Simulation summary

GaSc₂YN₄ (I4/mmm), biaxially strained by -2% in the (100) plane / DFT (PBEsol) / mean atomic volume: 11.4 A^3/atom
Na2CoGaO4 (C2/m) / PET-OMat-S+D3(BJ) (machine-learned potential) / K_0: 130 GPa
Ti₃VSi₂Ge₂ (Pm), biaxially strained by +1.2% in the (010) plane / DFT (PBE) / average DOS within approximately ±0.2 eV of the Fermi level: 0.541 states/eV per atom
rutile (TiO₂), using the VO₂ cell parameters / DFT (PBE) / average nearest-neighbor distance: 1.921 Å / average distance from the Ti site to its 6 nearest neighbors: 1.936 Å
MgGeN₂ (R3̄m), [0001] axis strained uniaxially by -1.6% / GLLB-SC / theoretical smallest direct gap: 4.211 eV; vs experimental value: MgGeN2 (Pna21): band gap 4.28 eV (film, optical transmittance)
Be₃Cd₃SSe₅ (P3m1) / DFT (PBEsol) / theoretical bandgap energy: 0.83 eV
Cu (Fm-3m) / DFT-LDA / average DOS within approximately ±0.2 eV of the Fermi level: 0.299 states/eV per atom / Fermi velocity averaged over the Fermi surface: 10.87 10⁵ m/s
hexagonal MoP, biaxially strained by -0.5% in the (0001) plane / PET-MAD-S 1.6 (machine-learned potential) / mean atomic volume: 14.3 A^3/atom; vs experimental value: unstrained MoP (P-6m2): volume 14.35 Å³/atom (diffraction)
Co₆HfGe₆ (P6/mmm), biaxially strained by -1.2% in the (0001) plane / DFT (PBE) / average DOS within approximately ±0.4 eV of the Fermi level: 0.662 states/eV per atom
CaDy2Cr2O7 (I4/mmm) / PBE+U / mean atomic volume: 12.1 A^3/atom
GaYSe₂H₂ (Pmm2) / DFT (PBEsol) / average DOS within approximately ±0.2 eV of the Fermi level: 0.449 states/eV per atom
W₃NbS₇Se (P3m1) / optB88-vdW (remark: doubtful: it includes the strain energy of another functional's geometry) / formation energy from the elements: -1.03 eV atom⁻¹
Ti₂ZrPb₃O₉ (P4mm) / DFT (PBE) / directional harmonic mean hole mass ⟨1/m_h*⟩⁻¹: 0.608 m_e
ZnHg₇Se₃Te₅ (R3m), biaxially strained by +0.75% in the (0001) plane / Stillinger-Weber (force field) / mean atomic volume: 31.1 A^3/atom
PtPdSe₂ (P3̄m1) / MACE-MPA-0 (machine-learned potential) / mean atomic volume: 19.4 A^3/atom
ordered CdSe₀.₂Te₀.₈ (I4̄), [110] axis strained uniaxially by +4.5% / HSE06@PBE / theoretical bandgap energy: 1.29 eV; vs experimental value: unstrained CdSe0.2Te0.8 (alloy, F-43m): band gap 1.43 eV (photoluminescence)